Calculated properties

ordered Zn₀.₇₅Hg₀.₂₅Te (space group #38), atomic ordering with Ima2 symmetry; PW91 (remark: doubtful: it includes the strain energy of another functional's geometry); E_f -0.38 eV per atom
body-centered cubic gold; MS2; computed energy band gap 0.00 eV; vs observed: Au (Fm-3m): band gap 0 eV (a metal, no gap)
Pd2CoNi (space group P3m1); DFT-LDA; density of states within about 0.2 eV of the Fermi energy 1.271 states/eV per atom; average Fermi velocity 2.786 10⁵ m/s; spin polarisation near the Fermi level -66.12 %; maximum site-projected spin moment 1.880 μB
Li₂Mg (space group #63), at the lattice parameters of Li₂In; GGA-PBE; B0 28 GPa
CsSbP₂O₈ (space group #147), uniaxial [0001] strain of -0.8%; GGA-PBEsol; hole effective mass mh* harmonically averaged over directions 2.276 m0; elastic strain energy 0.199 meV/atom; uniaxial normal stress (compression negative) -0.260 GPa
AgCuO (space group Cmcm), +1.5% biaxial strain in the (100) plane; GGA-PBEsol; volume 13.5 A^3/atom
Sr2LaRuO6 (space group R-3), -1.5% biaxial strain in the (11-20) plane; PBE0@PBE; magnetic moment 0.30 Bohr magnetons per atom
MgScGaO₄ (space group #160), +4.5% [0001] uniaxial strain, lateral dimensions fixed; DFT-LDA; computed lowest direct bandgap 2.954 eV
paraelectric lithium metatantalate; r²SCAN; computed lowest direct bandgap 3.799 eV; vs observed: LiTaO3 (R3c): smallest direct gap 4.9 eV (298 K)
Sc₂PbSnO₆ (space group #146); GGA-PBE; computed energy band gap 2.32 eV
PbZrO₃ (lead(II) zirconate) (space group #99), -1% biaxial strain parallel to (001); GGA-PBEsol; me* 0.33 m0
SrAl₂SnO₆ (space group #121); r²SCAN; me* 0.37 m0
RuNiSi₄ (space group #166); r²SCAN; E_f -0.33 eV per atom
ordered Sn₀.₅Si₀.₅O₂ (space group #65); GGA-PBEsol; computed energy band gap 2.34 eV
ordered In₀.₅Ga₀.₅N (space group #160), -2.4% biaxial strain parallel to (0001); GGA-PBE; lattice parameter a 3.313 Å; c-axis length 16.94 Å; mass density 6.576 g/cm³; average nearest-neighbour interatomic distance 1.999 Å; d_min(Ga–first shell) 1.935 Å; d_max from Ga to its first coordination shell 2.015 Å
MgZn₂O₃ (space group #8); vdW-DF-cx; computed lowest direct bandgap 1.606 eV; vs observed: MgZn2O3 (alloy, P63mc): band gap 3.99 eV (film, optical transmission)